Calculated properties

HSE12s predicts that ZrRh2Au (space group P4/mmm) has a frequency of the lowest Γ-point optical mode (negative values denote imaginary frequencies) of 119.2 1/cm. rVV10 predicts that La2NiZn (space group Amm2, no. 38) (at a pressure of 4.5 GPa) has a calculated band gap Eg of 0.0 eV. DFT (r2SCAN) gives Re3SnGe2 (space group P6/mmm, no. 191) (remark: without LO-TO splitting) a highest-frequency Γ mode without LO–TO splitting of 258 1/cm. r²SCAN+rVV10 gives FeRhCoSi (space group F-43m, no. 216) (+2% [001] uniaxial strain) a calculated band gap Eg of 0.0 eV. DFT-LDA predicts that PbAg2SiSTe3 (space group Cm) has an electron effective mass of 0.43 m0. DFT (PBEsol) predicts that ordered LiBa0.5Ca0.5Sb0.75As0.25 (space group Cm, no. 8) (remark: doubtful: it relaxed to a cell whose proportions differ from the given one's by over 8%) has an electron effective mass of 0.39 m0. Tersoff (force field) predicts that Si7C (space group Amm2) (-1% biaxial strain in the (010) plane) has a volume of 17 Å^3/atom. TASK predicts that L12 Au3Cu (remark: doubtful) has a near-Fermi-level density of states (DOS, window half-width ≈ 0.2 eV) of 0.306 states/eV per atom. DFT (r2SCAN) predicts that CoPtF6 (space group R-3, no. 148) (at a pressure of 3 GPa) has a magnetic moment per atom of 0.4 μ_B/atom. r²SCAN+rVV10 predicts that ordered Hf0.2Zr0.8S2 (space group C2/m, no. 12) (remark: without LO-TO splitting) has a highest-frequency Γ mode without LO–TO splitting of 338 1/cm. hybrid DFT (HSE06) predicts that LaTaNbPt2 (space group I-4m2, no. 119) has a near-Fermi-level density of states (DOS, window half-width ≈ 0.2 eV) of 0.923 states/eV per atom. LAK gives Mn3Ir (space group Pm-3m, no. 221) a near-Fermi-level density of states (DOS, window half-width ≈ 0.2 eV) of 0.578 states/eV per atom, a mean carrier speed at the Fermi energy of 4.225 10⁵ m/s, a spin polarisation in the vicinity of the Fermi level of -12.01 % and a maximum spin magnetic moment on a single atom of 4.081 Bohr magnetons. As measured, it has an ordered moment of 2.6 μB (L12 (AuCu3 type), for Mn). DFT (r2SCAN) predicts that MgIn2GeN4 (space group I-42m, no. 121) has a formation energy per atom of -0.4 eV per atom. DFT (r2SCAN) gives Na4AuBr2Cl (space group P2/m, no. 10) a total (electronic + ionic) dielectric constant of 7. revM11 gives ordered Mg0.5Zn0.5O (space group P4/nmm, no. 129) a calculated band gap Eg of 9.9 eV. When Mg0.5Zn0.5O (alloy, P63mc) is measured, the band gap is 4.5 eV (film). DFT (r2SCAN) predicts that ordered PbSnTeS0.5Se0.5 (space group Cm, no. 8) (remark: doubtful) has a hole effective mass (harmonic mean over directions) of 0.134 m0. r²SCAN+D3(BJ) predicts that ordered PtS0.5Se1.5 (space group Cm, no. 8) (at a pressure of 6 GPa) has a near-Fermi-level density of states (DOS, window half-width ≈ 0.2 eV) of 0.175 states/eV per atom. TPSS gives MnGe4 (space group Im-3m, no. 229) a near-Fermi-level density of states (DOS, window half-width ≈ 0.4 eV) of 0.570 states/eV per atom, a spin polarisation in the vicinity of the Fermi level of 6.85 % and a maximum spin magnetic moment on a single atom of 2.648 Bohr magnetons. hybrid DFT (HSE06) predicts that YInSTe (space group R3m, no. 160) (remark: without LO-TO splitting) has a highest-frequency Γ mode without LO–TO splitting of 226 1/cm. r²SCAN+rVV10 predicts that Cr2AlB (space group P63/mmc, no. 194) (-0.8% [11-20] uniaxial strain) has a near-Fermi-level density of states (DOS, window half-width ≈ 0.2 eV) of 0.802 states/eV per atom, an energy difference ΔE with respect to the unstrained lattice of 0.628 meV/atom and a uniaxial stress (tension positive) of -2.066 GPa. MACE-MPA-0 (machine-learned potential) predicts that YPtAs (space group P63mc, no. 186) has a bulk modulus B0 of 113 GPa. MACE-MPA-0 (machine-learned potential) predicts that PdTeSe (space group P3m1, no. 156) has a volume of 23 Å^3/atom. PET-OMAD-S (machine-learned potential) predicts that V3Ru (space group Immm) has a volume of 13 Å^3/atom. DFT (r2SCAN) predicts that Ga4As2BiP (space group I-4, no. 82) has an electron effective mass of 0.03 m0.